monoclinic Ba<sub>2</sub>Ag<sub>2</sub>Cd<sub>2</sub>S<sub>5</sub> in C2/m
functional: DFT-PBEsol
hole effective mass (harmonic mean over directions): 0.435 m₀
polycrystalline shear modulus in the Voigt-Reuss-Hill approximation: 16.78 GPa
polycrystalline Young's modulus (Hill): 44.87 GPa
highest Γ-point phonon frequency of the simulation cell: 300.6 cm-1
ν (Hill average): 0.337
aggregate compressional wave velocity V<sub>P</sub>: 3.477 km s⁻¹

monoclinic GaAlS<sub>2</sub>Se in Cm
functional: DFT-PBEsol
polycrystalline shear wave velocity: 2.456 km s⁻¹
Debye temperature from elastic wave velocities: 287.3 K

tetragonal Y<sub>2</sub>PdAg in P4/mmm, (110) biaxial strain, ε = -2%
functional: DFT-PBEsol
lowest optical-branch frequency at the BZ center (negative for an imaginary mode): 79.66 cm-1

trigonal Ga<sub>2</sub>AlAsSb<sub>2</sub> in P3m1
functional: DFT-HSE06
stiffness matrix element C44: 32.44 GPa
ν (Hill average): 0.243
empirically predicted hardness H<sub>V</sub>: 5.487 GPa
aggregate compressional wave velocity V<sub>P</sub>: 4.646 km s⁻¹
polycrystalline shear wave velocity: 2.708 km s⁻¹
Debye temperature from elastic wave velocities: 297.8 K

K2Li4LaAcAs4 in #12
functional: DFT-PBEsol
hole effective mass (harmonic mean over directions): 0.347 m₀
polycrystalline shear modulus in the Voigt-Reuss-Hill approximation: 25.73 GPa
polycrystalline Young's modulus (Hill): 60.26 GPa
highest Γ-point phonon frequency of the simulation cell: 388.2 cm-1
KLi<sub>2</sub>AcAs<sub>2</sub>–KLi<sub>2</sub>LaAs<sub>2</sub> mixing energy (P-3m1 endmembers as reference): 3.185 meV atom⁻¹
ν (Hill average): 0.171

cubic Ca<sub>3</sub>SiO<sub>5</sub> in P-43m
functional: DFT (LDA)
remark: without LO-TO splitting
highest phonon wavenumber at q = 0 (without LO–TO splitting): 935 cm-1

Ga2AlIn2Sb5 in R3m
functional: HISS
computed lowest direct band-gap energy E<sub>dir</sub>: 0.845 eV

Zn3ScAlS6 in R3m
functional: rVV10
bulk modulus B<sub>0</sub>: 66 GPa

monoclinic Na<sub>2</sub>H<sub>2</sub>S in C2/c
functional: DFT-r2SCAN
remark: doubtful
hole effective mass (harmonic mean over directions): 2.785 m₀

Zr3CoNi2Zn3 in P-62m
functional: PET-OMat-S (machine-learned potential)
polycrystalline shear modulus in the Voigt-Reuss-Hill approximation: 42.04 GPa
polycrystalline Young's modulus (Hill): 113.6 GPa
stiffness matrix element C11: 176.5 GPa
stiffness matrix element C12: 99.86 GPa
stiffness matrix element C13: 111.7 GPa
stiffness matrix element C33: 149.4 GPa

tetragonal YTa<sub>2</sub>Ru<sub>3</sub> in P4/mmm
functional: OFR2
volume: 17.0 A^3/atom

cubic Tl<sub>3</sub>TaSe<sub>4</sub> in I-43m, lattice fixed to that of Tl<sub>3</sub>TaS<sub>4</sub>
functional: SOGGA11
remark: without LO-TO splitting
highest phonon wavenumber at q = 0 (without LO–TO splitting): 276 cm-1

K3TlBr4 in Pm-3m
functional: PET-OMAD-S (machine-learned potential)
bulk modulus B<sub>0</sub>: 17 GPa

trigonal Zr<sub>2</sub>VC<sub>2</sub>N in P-3m1
functional: AM05
D(E) averaged from about 0.2 eV below to about 0.2 eV above E<sub>F</sub>: 0.236 states/eV per atom

orthorhombic ordered RbBr<sub>0.75</sub>I<sub>0.25</sub> in Cmmm
functional: DFT-PBEsol
static dielectric constant: 5.5

rhombohedral ordered AlP<sub>0.2</sub>As<sub>0.6</sub>Sb<sub>0.2</sub> in R3m
functional: DFT-r2SCAN
heat of formation: -0.54 eV/atom

orthorhombic WRh<sub>2</sub>Cu in Pmmm
functional: DFT-PBEsol
D(E) averaged from about 0.2 eV below to about 0.2 eV above E<sub>F</sub>: 0.525 states/eV per atom
avg. Fermi velocity v<sub>F</sub>: 5.863 10⁵ m/s
polycrystalline shear modulus in the Voigt-Reuss-Hill approximation: 124.2 GPa
polycrystalline Young's modulus (Hill): 324.1 GPa
ħω_p (directional average): 6.274 eV
(ρλ)_avg over directions: 8.020 10⁻¹⁶ Ω m²

hexagonal ZnTe in P6<sub>4</sub>22, (11-20) biaxial strain, ε = -2.4%
functional: DFT-PBEsol
remark: without LO-TO splitting
highest phonon wavenumber at q = 0 (without LO–TO splitting): 217 cm-1
experiment: unstrained ZnTe (F-43m): highest zone-centre phonon 176.8 cm⁻¹ (inelastic neutron scattering at room temperature)

cubic ordered Ta<sub>0.5</sub>Nb<sub>0.5</sub>Al<sub>2</sub> in F-43m
functional: PET-MAD-S 1.6 (machine-learned potential)
lowest optical-branch frequency at the BZ center (negative for an imaginary mode): 127.8 cm-1

monoclinic Mg<sub>3</sub>Zr<sub>2</sub>TiN<sub>6</sub> in C2/m
functional: DFT-r2SCAN
unit-cell edge length a: 5.454 angstrom
lattice constant b: 9.455 angstrom
c-axis length: 5.395 angstrom
D<sub>calc</sub>: 4.907 g cm⁻³
avg. NN distance r<sub>NN</sub>: 2.163 angstrom
lattice parameter β (conventional cell): 109.6 °

tetragonal RbNa<sub>2</sub>TaSe<sub>4</sub> in I-42m
functional: DFT-r2SCAN
heat of formation: -1.23 eV/atom

orthorhombic ordered Ta<sub>0.5</sub>Nb<sub>0.5</sub>N in Pmm2
functional: PET-MAD-S 1.6 (machine-learned potential)
bulk modulus B<sub>0</sub>: 275 GPa

tetragonal SrMoSe<sub>4</sub> in I4<sub>1</sub>/a
functional: PET-MAD-S 1.6+D3(BJ) (machine-learned potential)
bulk modulus B<sub>0</sub>: 36 GPa

rhombohedral GaS in R3m, (0001) biaxial strain, ε<sub>∥</sub> = +3%, ε<sub>⊥</sub> = 0
functional: r2SCAN+D3(BJ)
avg. NN distance r<sub>NN</sub>: 2.360 angstrom
distance from gallium to the closest atom in its first coordination shell: 2.360 angstrom
d<sub>max</sub> from Ga to its first coordination shell: 2.442 angstrom